{"compound": "Zr₃PdNiCuAl₃", "space_group": "P6̄, #174", "system": "(112̄0) plane strained biaxially by +1.5%", "method": "TM", "density of electronic states g(E) within roughly 0.2 eV on either side of the Fermi level [states/eV per atom]": 0.630}
{"compound": "CdO", "space_group": "Fm-3m", "system": "+2% biaxial strain in the (110) plane", "method": "DFT-PBEsol", "density of electronic states g(E) within roughly 0.2 eV on either side of the Fermi level [states/eV per atom]": 0.210, "Fermi velocity averaged over the Fermi surface [10⁵ m/s]": 2.239, "strain energy per atom [meV atom⁻¹]": 6.122, "direction-averaged in-plane stress σip (positive for tension) [GPa]": 3.870}
{"compound": "CsCl-type RhIn", "space_group": "Pm-3m", "system": "+1% biaxial strain in the (110) plane, other dimensions held", "method": "DFT-r2SCAN", "density of electronic states g(E) within roughly 0.2 eV on either side of the Fermi level [states/eV per atom]": 0.589, "Fermi velocity averaged over the Fermi surface [10⁵ m/s]": 3.891, "strain energy per atom [meV atom⁻¹]": 3.448, "direction-averaged in-plane stress σip (positive for tension) [GPa]": 3.518}
{"compound": "Nb₅Se₄", "space_group": "I4/m, #87", "system": "uniaxially strained by +0.75% along [100]", "method": "GFN1-xTB (tight binding)", "density of electronic states g(E) within roughly 0.2 eV on either side of the Fermi level [states/eV per atom]": 1.506}
{"compound": "HfFeBC", "space_group": "P4/nmm", "system": "+3% biaxial strain in the (001) plane", "method": "DFT (LDA)", "remark": "not the ground state", "density of electronic states g(E) within roughly 0.2 eV on either side of the Fermi level [states/eV per atom]": 0.434, "spin polarization P close to the Fermi level [%]": -54.38, "maximum local spin moment [μ_B]": 1.238}
{"compound": "platinum dialuminide", "space_group": "I4/mmm, #139", "method": "DFT-PBEsol", "density of electronic states g(E) within roughly 0.2 eV on either side of the Fermi level [states/eV per atom]": 0.238, "Fermi velocity averaged over the Fermi surface [10⁵ m/s]": 9.515}
{"compound": "HfMnCoRh", "space_group": "F4̄3m, #216", "system": "uniaxial [001] strain of +1%, laterally clamped", "method": "rMS-RPBEl", "density of electronic states g(E) within roughly 0.2 eV on either side of the Fermi level [states/eV per atom]": 0.382, "Fermi velocity averaged over the Fermi surface [10⁵ m/s]": 4.215, "spin polarization P close to the Fermi level [%]": 60.34, "maximum local spin moment [μ_B]": 3.827}
{"compound": "ZrAg₃", "space_group": "Pm3̄m, #221", "method": "TM", "density of electronic states g(E) within roughly 0.2 eV on either side of the Fermi level [states/eV per atom]": 1.442, "Fermi velocity averaged over the Fermi surface [10⁵ m/s]": 2.573}
{"compound": "V₆CSb", "space_group": "R3̄, #148", "method": "DFT-PBEsol", "density of electronic states g(E) within roughly 0.2 eV on either side of the Fermi level [states/eV per atom]": 0.927}
{"compound": "SmLa₂O₄Cl", "space_group": "P4/mmm, #123", "method": "PBEsol+SOC", "density of electronic states g(E) within roughly 0.2 eV on either side of the Fermi level [states/eV per atom]": 0.790, "maximum local spin moment [μ_B]": 4.935, "maximum absolute local orbital moment [μ_B]": 1.810}
{"compound": "Co₄ZnGa₃", "space_group": "R3̄m, #166", "method": "optB86b-vdW", "density of electronic states g(E) within roughly 0.2 eV on either side of the Fermi level [states/eV per atom]": 0.339}
{"compound": "Sr₂CuNi₃P₄", "space_group": "P4̄m2, #115", "method": "AM05", "density of electronic states g(E) within roughly 0.2 eV on either side of the Fermi level [states/eV per atom]": 0.466}
{"compound": "Rh₆Pt", "space_group": "C2/m, #12", "method": "DFT-PBEsol", "density of electronic states g(E) within roughly 0.2 eV on either side of the Fermi level [states/eV per atom]": 1.372, "G_Hill [GPa]": 164.5, "modulus of elasticity (Hill average) [GPa]": 416.3, "isotropic Poisson ratio (VRH)": 0.265, "aggregate compressional wave velocity VP [km s⁻¹]": 6.053, "polycrystalline transverse sound velocity [km s⁻¹]": 3.421}
{"compound": "CrIn", "space_group": "Fd3̄m, #227", "method": "HISS", "density of electronic states g(E) within roughly 0.2 eV on either side of the Fermi level [states/eV per atom]": 0.295, "maximum local spin moment [μ_B]": 4.369}
{"compound": "Fe₃Ge", "space_group": "Pm3̄m, #221", "system": "uniaxially strained by +1% along [001]", "measured": "unstrained Fe3Ge (Pm-3m): ordered moment 2.2 μB (for Fe, magnetization and Mossbauer spectroscopy)", "method": "DFT-r2SCAN", "density of electronic states g(E) within roughly 0.2 eV on either side of the Fermi level [states/eV per atom]": 0.393, "Fermi velocity averaged over the Fermi surface [10⁵ m/s]": 5.337, "spin polarization P close to the Fermi level [%]": 7.92, "maximum local spin moment [μ_B]": 2.726}
{"compound": "FeCo₂Rh", "space_group": "I4̄m2, #119", "method": "BLYP", "density of electronic states g(E) within roughly 0.2 eV on either side of the Fermi level [states/eV per atom]": 1.581, "Fermi velocity averaged over the Fermi surface [10⁵ m/s]": 2.291, "spin polarization P close to the Fermi level [%]": 0.37, "maximum local spin moment [μ_B]": 2.436}
{"compound": "MgTiNi4", "space_group": "F-43m", "method": "revTPSS", "density of electronic states g(E) within roughly 0.2 eV on either side of the Fermi level [states/eV per atom]": 0.708}
{"compound": "AuAg6", "space_group": "R-3m", "system": "at 2.5 GPa", "method": "DFT-PBEsol", "density of electronic states g(E) within roughly 0.2 eV on either side of the Fermi level [states/eV per atom]": 0.271}
{"compound": "Ta3W2CN4", "space_group": "P3m1", "system": "on the lattice of Ta3Zr2CN4", "method": "BEEF-vdW", "density of electronic states g(E) within roughly 0.2 eV on either side of the Fermi level [states/eV per atom]": 0.242}
{"compound": "Ta₂AuAl", "space_group": "I4/mmm, #139", "method": "vdW-DF3-opt1", "density of electronic states g(E) within roughly 0.2 eV on either side of the Fermi level [states/eV per atom]": 0.584, "Fermi velocity averaged over the Fermi surface [10⁵ m/s]": 4.587}
{"compound": "Al5N2P2As", "space_group": "I-4m2", "system": "on the lattice of Al5N2P2Sb", "method": "DFT-HSE06", "density of electronic states g(E) within roughly 0.2 eV on either side of the Fermi level [states/eV per atom]": 0.039}
{"compound": "RhIn₂", "space_group": "Fm3̄m, #225", "method": "HSEsol", "density of electronic states g(E) within roughly 0.2 eV on either side of the Fermi level [states/eV per atom]": 0.421, "Fermi velocity averaged over the Fermi surface [10⁵ m/s]": 10.59}
{"compound": "LaZnGa", "space_group": "C2/m", "method": "DFT-HSE06", "density of electronic states g(E) within roughly 0.2 eV on either side of the Fermi level [states/eV per atom]": 0.330}
{"compound": "Ni₆AlTe₂", "space_group": "I4mm, #107", "system": "uniaxially strained by -1.5% along [001]", "method": "DFT-r2SCAN", "density of electronic states g(E) within roughly 0.2 eV on either side of the Fermi level [states/eV per atom]": 0.597, "strain energy per atom [meV atom⁻¹]": 0.670, "uniaxial stress σ (positive in tension) [GPa]": -0.847}